| Compound | Space group | System | Functional | Remark | Atomic volume [Å³/atom] | expt. |
|---|---|---|---|---|---|---|
| CsLi2S4Sn2Tl | Cm | - | PBE0 | doubtful: it relaxed to a cell whose proportions differ from the given one's by over 8% | 28.9 | - |
| Cd2HgSTe3Zn | Amm2 | - | r2SCAN+SOC | - | 30.9 | - |
| D1a Ni4W | - | - | r2SCAN | - | 11.4 | volume 11.67 Å³/atom (diffraction) |
| AlO4V | Cmcm | - | r2SCAN | - | 10.8 | - |
| AgRbSe | P4/nmm | - | PET-OMat-S (machine-learned potential) | - | 29.1 | - |
| AsTi | P63/mmc | ε_[11-20] = +3%, uniaxial | r2SCAN | - | 17.5 | - |
| GeTe2 | P21/c | - | rVV10 | - | 33.1 | - |
| AgBa2P | R-3m | - | r2SCAN | - | 38.6 | - |
| Ga2AsBi | R3m | - | PBEsol | - | 27.1 | - |
| Sr2TiGeO6 | Fm-3m | - | MACE-MPA-0 (machine-learned potential) | - | 11.8 | - |
| AgAlHfPd | F-43m | under 5 GPa pressure | HISS+SOC | - | 16.4 | - |
| Sc2Se | P4/nmm | - | MACE-MPA-0 (machine-learned potential) | - | 22.0 | - |